{"compound": "BaCaO6Ti2", "space_group": "Fm-3m, cubic", "system": "biaxial ε∥ = -1.2%, (001) plane", "method": "rigid-ion Morse (force field)", "volume [Å³/atom]": 12.0}
{"compound": "BiO3Ti", "space_group": "R-3, rhombohedral", "method": "SevenNet-0+D3(BJ) (machine-learned potential)", "remark": "doubtful: it relaxed to a cell whose proportions differ from the given one's by over 8%", "volume [Å³/atom]": 14.6}
{"compound": "silicon dioxide (SiO2)", "space_group": "P6_222, hexagonal", "system": "biaxial ε∥ = -2%, (0001) plane", "method": "PET-OMat-S+D3(BJ) (machine-learned potential)", "volume [Å³/atom]": 13.6, "experimental value": "unstrained SiO2 (P6222): volume 13.23 Å³/atom (diffraction)"}
{"compound": "hexagonal close-packed ruthenium metal", "system": "biaxial ε∥ = +1.5%, (0001) plane", "method": "DFT (r2SCAN)", "volume [Å³/atom]": 13.8, "experimental value": "unstrained Ru (P63/mmc): volume 13.57 Å³/atom (diffraction)"}
{"compound": "W3Mn3B", "space_group": "Fd-3m", "method": "DFT-PBE", "volume [Å³/atom]": 12.6}
{"compound": "Hg3SSe3Zn", "space_group": "R3m, rhombohedral", "method": "PET-OMat-S (machine-learned potential)", "volume [Å³/atom]": 27.9}
{"compound": "B2FeNi", "space_group": "I-4m2, tetragonal", "system": "biaxial ε∥ = -1.5%, (110) plane", "method": "DFT-PBEsol", "volume [Å³/atom]": 7.6}
{"compound": "In3PAsSb", "space_group": "Imm2", "method": "WC", "volume [Å³/atom]": 29.8}
{"compound": "Al2GaInO6", "space_group": "R3, rhombohedral", "system": "ε_[0001] = +2%, uniaxial", "method": "PET-OMAD-S (machine-learned potential)", "volume [Å³/atom]": 9.9}
{"compound": "Ca2O6SnTi", "space_group": "I4/m, tetragonal", "system": "pressurized to 8 GPa", "method": "SevenNet-0 (machine-learned potential)", "volume [Å³/atom]": 11.7}
{"compound": "Mg2SSe", "space_group": "R3m", "method": "DFT-PBEsol", "volume [Å³/atom]": 24.3}
{"compound": "CaCO3", "space_group": "Pnma", "system": "-1% biaxial strain in the (010) plane", "method": "DFT-PBE", "volume [Å³/atom]": 12.7, "experimental value": "unstrained CaCO3 (Pnma): volume 11.35 Å³/atom (diffraction)"}
{"compound": "NbSi2Ti", "space_group": "Pmmm, orthorhombic", "system": "ε_[010] = +3%, uniaxial", "method": "DFT-PBE", "volume [Å³/atom]": 15.4}
{"compound": "YInGa2O6", "space_group": "R3", "method": "revPBE", "volume [Å³/atom]": 12.3}
{"compound": "AsIn2N", "space_group": "R3m, rhombohedral", "system": "biaxial ε∥ = +1.5%, (11-20) plane", "method": "PET-MAD-S 1.6 (machine-learned potential)", "volume [Å³/atom]": 21.8}
{"compound": "C4Nb3W3", "space_group": "P4mm, tetragonal", "system": "pressurized to 2.5 GPa", "method": "DFT-PBEsol", "volume [Å³/atom]": 11.9}
{"compound": "Cr3Si-type Nb3Sb", "system": "biaxial ε∥ = -0.8%, (001) plane", "method": "SevenNet-l3i5 (machine-learned potential)", "volume [Å³/atom]": 18.6, "experimental value": "unstrained Nb3Sb (Pm-3n): volume 18.24 Å³/atom (diffraction)"}
{"compound": "cesium aluminate (CsAlO2)", "space_group": "Fd-3m, cubic", "method": "DFT-PBE", "volume [Å³/atom]": 17.3, "experimental value": "volume 16.60 Å³/atom (diffraction)"}
{"compound": "Ge3Sn4", "space_group": "C2/m, monoclinic", "method": "optB88-vdW", "volume [Å³/atom]": 27.6}
{"compound": "vanadium dioxide(R)", "method": "DFT-PBE", "volume [Å³/atom]": 10.0, "experimental value": "volume 9.77 Å³/atom (diffraction)"}
{"compound": "ordered Sn0.5Ge0.5", "space_group": "Cm, monoclinic", "system": "biaxial ε∥ = -0.5%, (001) plane", "method": "DFT-PBE", "volume [Å³/atom]": 23.9}
{"compound": "ordered Cd0.25Zn0.75Te", "space_group": "P3m1, trigonal", "system": "ε_[0001] = +1.5%, uniaxial", "method": "SevenNet-l3i5 (machine-learned potential)", "volume [Å³/atom]": 31.5}
{"compound": "Li2NbO6Ta", "space_group": "R3, rhombohedral", "system": "ε_[11-20] = +1.6%, uniaxial", "method": "DFT-PBEsol", "volume [Å³/atom]": 10.6}
{"compound": "ruthenium monosilicide (RuSi)", "space_group": "F-43m, cubic", "method": "DFT-PBE", "volume [Å³/atom]": 18.8}